{"formula": "Au₂RbCs", "sg": "P4/mmm, no. 123", "xc": "DFT (r2SCAN)", "computed minimum vertical band gap [eV]": 1.995}
{"formula": "forsterite (Mg2SiO4)", "sg": "Pnma", "case": "+1.5% uniaxial strain along [100], other dimensions held", "xc": "DFT (PBE)", "computed minimum vertical band gap [eV]": 4.596, "lab value": "unstrained Mg2SiO4 (forsterite, Pnma): band gap = 7.8 eV"}
{"formula": "Mo2S3Se", "sg": "P3m1", "case": "-1% uniaxial strain along [0001]", "xc": "PBE0@PBE", "computed minimum vertical band gap [eV]": 2.461}
{"formula": "wurtzite ZnO", "sg": "P63mc", "case": "-3% biaxial strain in the (11-20) plane", "xc": "HSE06@PBE", "computed minimum vertical band gap [eV]": 2.470, "lab value": "unstrained ZnO (P63mc): band gap = 3.34 eV"}
{"formula": "MoW₂O₉", "sg": "Cmmm, no. 65", "case": "under biaxial strain of +2% in the (010) plane", "xc": "HSE06@PBE", "computed minimum vertical band gap [eV]": 2.479}
{"formula": "Al₅P₄As", "sg": "I4̄, no. 82", "case": "under biaxial strain of -3% in the (001) plane", "xc": "GW (G0W0@PBE)", "computed minimum vertical band gap [eV]": 2.336}
{"formula": "AlIn₅P₂As₄", "sg": "Pm, no. 6", "case": "under biaxial strain of -2.4% in the (001) plane", "xc": "PBE0", "computed minimum vertical band gap [eV]": 1.561}
{"formula": "MnTe", "sg": "P6₃/mmc, no. 194", "case": "under biaxial strain of -0.5% in the (0001) plane", "xc": "DFT (PBE)", "computed minimum vertical band gap [eV]": 0.685, "lab value": "unstrained MnTe (NiAs type, P63/mmc): smallest direct gap = 1.3 eV (approximate)"}
{"formula": "WSTe", "sg": "R3m", "xc": "PBE+D3(BJ)", "computed minimum vertical band gap [eV]": 1.657}
{"formula": "MgTe", "sg": "P6₃mc, no. 186", "case": "+3% [112̄0] uniaxial strain, lateral dimensions fixed", "xc": "HSE06@PBE", "computed minimum vertical band gap [eV]": 3.050, "lab value": "unstrained MgTe (F-43m): band gap = 3.6 eV"}
{"formula": "AlGa₃Sb₄", "sg": "Amm2, no. 38", "xc": "PBE0@PBE", "computed minimum vertical band gap [eV]": 1.663}
{"formula": "Zr₃HfO₈", "sg": "Pmm2, no. 25", "xc": "DFT (LDA)", "computed minimum vertical band gap [eV]": 4.117}
{"formula": "2H-MoTe₂", "xc": "DFT (PBE)", "computed minimum vertical band gap [eV]": 0.933, "lab value": "smallest direct gap = 1.03 eV (room-temperature photoluminescence)"}
{"formula": "Zn₄MgS₄Se", "sg": "R3m, no. 160", "case": "+1.5% uniaxial deformation along [0001]", "xc": "DFT (PBE)", "computed minimum vertical band gap [eV]": 1.590}
{"formula": "AlBiZnS₄", "sg": "I4̄, no. 82", "xc": "HSE06@PBE", "computed minimum vertical band gap [eV]": 2.462}
{"formula": "SrAs₂O₆", "sg": "P3̄1m, no. 162", "case": "lattice fixed to that of CaAs₂O₆", "xc": "HSE06@PBE", "computed minimum vertical band gap [eV]": 5.582}
{"formula": "In₄TeSeS₂", "case": "two-dimensional structure", "xc": "HSE06@PBE", "computed minimum vertical band gap [eV]": 2.099}
{"formula": "AlGa₂YN₄", "sg": "Pm, no. 6", "xc": "HSEsol", "computed minimum vertical band gap [eV]": 3.195}
{"formula": "AlGaO₃", "sg": "Cm, no. 8", "case": "-3% biaxial strain in (001), no Poisson relaxation", "xc": "DFT (PBE)", "computed minimum vertical band gap [eV]": 3.540, "lab value": "AlGaO3 (alloy, R-3c): band gap = 6.45 eV (film, XPS energy-loss onset)"}
{"formula": "Al₄Se₃S", "sg": "P3m1, no. 156", "xc": "DFT (PBE)", "computed minimum vertical band gap [eV]": 2.236}
{"formula": "BiTaO4", "sg": "Cmmm", "case": "started as P2/m", "xc": "GW (G0W0@PBE)", "computed minimum vertical band gap [eV]": 2.763, "lab value": "BiTaO4 (P-1): band gap = 3.06 eV (powder, UV-vis diffuse reflectance)"}
{"formula": "MoW₃Te₈", "sg": "P6̄m2, no. 187", "xc": "r2SCAN+rVV10", "computed minimum vertical band gap [eV]": 0.941}
{"formula": "ZnCdO₂", "sg": "Pmc2₁, no. 26", "xc": "hybrid DFT (HSE06)", "computed minimum vertical band gap [eV]": 1.526}
{"formula": "SnMgP₂", "sg": "R3m, no. 160", "xc": "r2SCAN+D3(BJ)", "remark": "doubtful: the gap is so narrow that the bands may be crossed or inverted", "computed minimum vertical band gap [eV]": 0.052}
{"formula": "In₂Pb₂Se₅", "sg": "P3̄m1, no. 164", "case": "lattice fixed to that of Pb₂Bi₂Se₅", "xc": "GW (G0W0@PBEsol)", "computed minimum vertical band gap [eV]": 0.614}
{"formula": "Al₂AsP", "sg": "R3m, no. 160", "case": "under biaxial strain of +1.5% in the (112̄0) plane", "xc": "mBJ", "computed minimum vertical band gap [eV]": 2.746}
{"formula": "AlB₂P₂As", "sg": "I4̄m2, no. 119", "xc": "r2SCAN+D3(BJ)", "computed minimum vertical band gap [eV]": 0.863}
{"formula": "AlGaN₂", "sg": "R3m, no. 160", "case": "+1.5% uniaxial deformation along [112̄0]", "xc": "PBE0@PBE", "computed minimum vertical band gap [eV]": 4.559}
{"formula": "rhombohedral NbKO₃", "case": "-1% uniaxial deformation along [0001]", "xc": "rSCAN", "computed minimum vertical band gap [eV]": 3.716}
{"formula": "AcCl₃", "sg": "P6₃/m, no. 176", "xc": "hybrid DFT (HSE06)", "computed minimum vertical band gap [eV]": 6.409}
{"formula": "LaYO3", "sg": "P3m1", "xc": "LAK", "computed minimum vertical band gap [eV]": 5.000}
{"formula": "InLiO₂", "sg": "P6₃/mmc, no. 194", "xc": "PBE0", "computed minimum vertical band gap [eV]": 3.856}